Calculated properties

formula, symmetry, case, functional, remark, highest phonon wavenumber at q = 0 (without LO–TO splitting) [1/cm], lab value
SiO2, P6222, -1.5% (10-10) biaxial strain, non-SCC DFTB (tight binding), without LO-TO splitting, 1236, "unstrained SiO2 (rutile (stishovite), P42/mnm): highest zone-centre phonon 967 cm⁻¹ (Raman scattering)"
ordered InSe0.5S0.5, -, "sheet, uniaxially strained in-plane by +4%, normal to a shortest lattice vector", DFT-r2SCAN, without LO-TO splitting, 284, -
CuAu-type In0.5Ga0.5As, -, -, DFT-PBE, without LO-TO splitting, 229, -
ZrSiTe, P4/nmm, +0.5% (100) biaxial strain, r2SCAN+rVV10, without LO-TO splitting, 341, -